niccolite (nickel arsenide), P = 15 GPa | GGA-PBEsol | lowest zone-centre optic mode frequency (negative when imaginary) 146.9 cm^-1
Mo (Im-3m), +4.5% shear strain between [110] and [001] | RPBE | mean density of states in a window of roughly ±0.2 eV centred on E<sub>F</sub> 0.628 states/eV per atom | average electron speed at the Fermi level 7.811 10⁵ m/s | direction-averaged Drude plasma frequency 8.453 eV | directionally averaged resistivity–mean free path product 6.118 10⁻¹⁶ Ω m² | strain energy 10.50 meV per atom | shear component of the stress tensor 4.308 GPa [experiment: Mo (Im-3m): product of resistivity and mean free path = 7.7 10⁻¹⁶ Ω m² (film, 295 K, by Fuchs' model, Fuchs-Sondheimer fit of resistivity against thickness); unstrained Mo (Im-3m): plasma energy = 7.2 eV (295 K, Drude fit)]
Mg<sub>2</sub>SrSi<sub>2</sub> (P-3m1) | r²SCAN | lowest zone-centre optic mode frequency (negative when imaginary) 118.3 cm^-1
rock-salt lanthanum antimonide (Fm-3m) | GGA-PBE | formation energy from the elements -1.28 eV/atom [experiment: formation enthalpy = -1.54 eV/atom (NaCl type)]